DFT (r2SCAN) gives gadolinium pyrosilicate (Gd<sub>2</sub>Si<sub>2</sub>O<sub>7</sub>) (Pnma, No. 62) a volume of 13.2 Å³/atom. As measured, Gd2Si2O7 (P-1) has a volume of 12.29 Å³/atom (diffraction).
hybrid DFT (HSE06) gives Lu2Ge2O7 (P41212) a computed band gap of 5.56 eV.
DFT (r2SCAN) predicts that GaB (P-3) (no spin) has a volume of 12.4 Å³/atom.
hybrid DFT (HSE06) gives aluminum antimonate (AlSbO<sub>4</sub>) (Cmmm, No. 65) a computed least direct gap of 3.82 eV.
DFT (r2SCAN) predicts that Sr2VO4F (P21/c) has a volume of 15.8 Å³/atom.
DFT (r2SCAN) gives Na<sub>7</sub>TaO<sub>6</sub>(2-1-16) surface (R3, No. 146) a surface energy of 0.62 J/m2.
r2SCAN+U+rVV10 gives TiSnO2 (P21) (no spin) a volume of 15.5 Å³/atom.
DFT (r2SCAN) predicts that ZrNiP<sub>2</sub> (P4/nmm, No. 129) has an energy of formation of -1.02 eV/atom.
r2SCAN+rVV10 predicts that La2SbO5 (Immm) has a volume of 15.7 Å³/atom.
DFT (r2SCAN) gives Sr<sub>5</sub>P<sub>2</sub>O<sub>2</sub> (Pmn2<sub>1</sub>, No. 31) an energy of formation of -1.87 eV/atom.
DFT (r2SCAN) predicts that Ga7B3 (P-1) has an energy of formation of 0.07 eV/atom.
DFT (PBEsol) gives ThTe2 (P-62m) a shear modulus of 28 GPa and a Young's modulus of 76 GPa.